DFT results

r²SCAN run on Be2Cd4SeTe5 (P3m1) (remark: doubtful) finished: lattice thermal conductivity across the c axis at 300 K = 3.718 W/(m K)
r²SCAN run on CuAu-ordered copper aluminum disulfide finished: lowest optical phonon at the zone centre (negative if imaginary) = 104.2 cm⁻¹, mean lattice thermal conductivity at 300 K = 10.97 W/(m K), lattice thermal conductivity across the c axis at 300 K = 12.24 W/(m K), lattice thermal conductivity along the c axis at 300 K = 8.436 W/(m K), mean lattice thermal conductivity at 300 K with a single isotope of each element = 11.04 W/(m K)
rVV10 run on ZnTlAlS3Te (P1) (remark: doubtful) finished: hole mass (harmonic mean over directions) = 0.298 m_e
r²SCAN run on rhombohedral perovskite lanthanum aluminate, -1.2% axial strain in the [1-100] direction (remark: without LO-TO splitting) finished: highest zone-center phonon = 772 cm-1
HSE run on Al2BiSbTe4 (P2/m), pressure: 2 GPa finished: volume = 27 Å³/atom
PET-MAD-S 1.6 (machine-learned potential) run on CsNaAu2F8 (Imm2) finished: lowest optical phonon at the zone centre (negative if imaginary) = -82.52 cm⁻¹
PET-OMat-S (machine-learned potential) run on Y3Ni2Ag (P4/mmm) finished: formation energy = -0.4 eV/atom
GGA-PBEsol run on Ga3AsSb2 (Pmm2) finished: formation energy = -0.2 eV/atom
GGA-PBEsol run on rock-salt VC (Fm-3m) (remark: without LO-TO splitting) finished: highest zone-center phonon = 573 cm-1
LDA run on In4P2AsSb (P-42m) finished: volume = 27 Å³/atom
r²SCAN run on Si7C (Pmm2) finished: lowest optical phonon at the zone centre (negative if imaginary) = 138.6 cm⁻¹
GGA-PBEsol run on SrCaLa4In2N2 (I4/mmm) finished: volume = 26 Å³/atom
r²SCAN run on Be2TeSe (Cmmm) finished: formation energy = -0.6 eV/atom
r²SCAN run on Pb4SSe2Te (R3m), +1.5% (11-20) biaxial strain finished: computed smallest direct gap = 0.943 eV
SevenNet-0 (machine-learned potential) run on Zr2NiGe (P21/m) (remark: doubtful: it relaxed to a cell whose proportions differ from the given one's by over 8%) finished: volume = 18 Å³/atom
r²SCAN run on NbRu5Al4 (P4/mmm) finished: volume = 14 Å³/atom
r²SCAN run on GaNbO4 (gallium niobate) (I-4) finished: formation energy = -2.4 eV/atom
r²SCAN run on C49 zirconium disilicide finished: lattice constant a = 3.690 Å, lattice constant b = 14.86 Å, lattice constant c = 3.665 Å, density = 4.871 g/cm³, mean distance to the nearest neighbour = 2.571 Å, shortest distance from Zr to another atom = 2.722 Å [experimental value: a = 3.706, b = 14.735, c = 3.672 Å (diffraction, on the paper's own axes), density 4.88 g/cm³ (orthorhombic, theoretical density)]
GGA-PBEsol run on ZrAg5O3 (P31m) finished: volume = 15 Å³/atom
MACE-MPA-0 (machine-learned potential) run on GaAlN2 (Pmc21), -3% biaxial strain in the (001) plane, other dimensions held finished: energy relative to the unstrained cell = 30.36 meV/atom, mean in-plane stress, positive in tension = -15.71 GPa
HSE run on InGaB2P3Sb (Cm) finished: density of states within about 0.2 eV of the Fermi level = 0.056 states/eV per atom
HSE run on cubic perovskite calcium ferrate(IV) (remark: without LO-TO splitting) finished: highest zone-center phonon = 607 cm-1
LDA run on CaYPtGa (Amm2) (remark: doubtful: it relaxed to a cell whose proportions differ from the given one's by over 8%) finished: density of states within about 0.2 eV of the Fermi level = 0.827 states/eV per atom, mean Fermi velocity = 3.223 10⁵ m/s
GGA-PBEsol run on BiSb (bismuth antimonide) (R3m) finished: lattice constant a = 4.430 Å, lattice constant c = 11.37 Å, density = 8.527 g/cm³, mean distance to the nearest neighbour = 3.007 Å [experimental value: BiSb (R-3m): density 8.392 g/cm³ (284.15 K, specific gravity of Bi-Sb alloy)]